Simulation summary

According to DFT-PBEsol, Al4N3P (space group Pm, #6) (biaxially strained by +3% in the (001) plane) (remark: without LO-TO splitting) has a highest optical phonon frequency at Γ of 681 cm^-1.
At the r2SCAN+D3(BJ) level, RbCs3N6I2 (space group P4, #75) (remark: doubtful: it includes the strain energy of another functional's geometry) shows a heat of formation of -0.82 eV atom⁻¹.
Experiment gives GaP (F-43m) a Poisson's ratio of 0.244 (isotropic average of measured elastic constants), a longitudinal speed of sound of 6.32 km/s (298 K) and a transverse speed of sound of 3.75 km/s. Experiment gives GaP (zincblende, F-43m) a hardness of 940 kgf/mm², or 9.22 GPa and a Debye temperature of 460 K (0 K). At the PET-OMAD-S (machine-learned potential) level, GaP (space group P42/mnm) shows a c44 of 36.77 GPa, a ν_H of 0.296, a calculated Vickers hardness (empirical relation) of 5.255 GPa, a polycrystalline longitudinal sound velocity of 5.511 km/s, a v_t (polycrystal) of 2.969 km/s and an elastic Debye temperature θ_D of 356.7 K.
According to DFT-HSE06, V2CN (space group Amm2) (on the lattice of Ta2CN) has a near-Fermi-level density of states (DOS, window half-width ≈ 0.4 eV) of 0.351 states/eV per atom.
At the DFT-HSE06 level, Ru5NbSi4 (space group P4/mmm, #123) shows a volume per atom of 12.8 Å³/atom.
At the DFT-PBEsol level, Lu2GeMoO8 (space group I-4, #82) shows a lowest zone-center optical phonon frequency (negative if imaginary) of 93.07 cm^-1, a ⟨ε_∞⟩ of 5.045, an orientationally averaged refractive index in the long-wavelength limit of 2.246 and an optical anisotropy Δn (n_e − n_o) of -0.105.
At the DFT-PBEsol level, ScCsSTe (space group R3m, #160) shows an electron band mass of 0.50 m₀.
According to OFR2, SnCuMgLi (space group F-43m, #216) (at the lattice parameters of LiMgPtSn) has a calculated bandgap of 0.00 eV.
At the DFT (LDA) level, RbCs3Cl4 (space group Cmmm, #65) (remark: doubtful) shows a directional harmonic mean hole mass ⟨1/m_h*⟩⁻¹ of 1.900 m₀.
According to DFT-PBEsol, BaAu2SiTe3Se (space group P1) (+1.6% uniaxial strain along [100]) has a volume per atom of 30.0 Å³/atom.
According to DFT-PBEsol, Ga2In3Sb5 (space group R3m, #160) has a near-Fermi-level density of states (DOS, window half-width ≈ 0.2 eV) of 0.041 states/eV per atom.
According to DFT-PBEsol, AgNa3F3Br (space group Pm-3m, #221) has a bulk modulus B of 38 GPa.
At the MACE-MPA-0 (machine-learned potential) level, ScGdO2 (space group R-3m, #166) (8 GPa) shows a volume per atom of 16.6 Å³/atom.
According to DFT-r2SCAN, AlGaCu2O4 (space group Pnnm, #58) (remark: doubtful) has a Tr(κ_L)/3 at 300 K of 26.24 W/m-K and a mean κ_lat of the monoisotopic crystal at T = 300 K of 26.61 W/m-K.
At the DFT-r2SCAN level, Ca2AgO6I (space group R3) (+4.5% uniaxial strain along [1-100]) (remark: doubtful: this method may have relaxed the cell to another structure than the given one) shows a lowest zone-center optical phonon frequency (negative if imaginary) of 41.82 cm^-1 and a ⟨ε_∞⟩ of 3.794.
According to DFT (LDA), HgZnO2 (space group C2/c, #15) (biaxially strained by -3% in the (001) plane) has a calculated bandgap of 0.87 eV.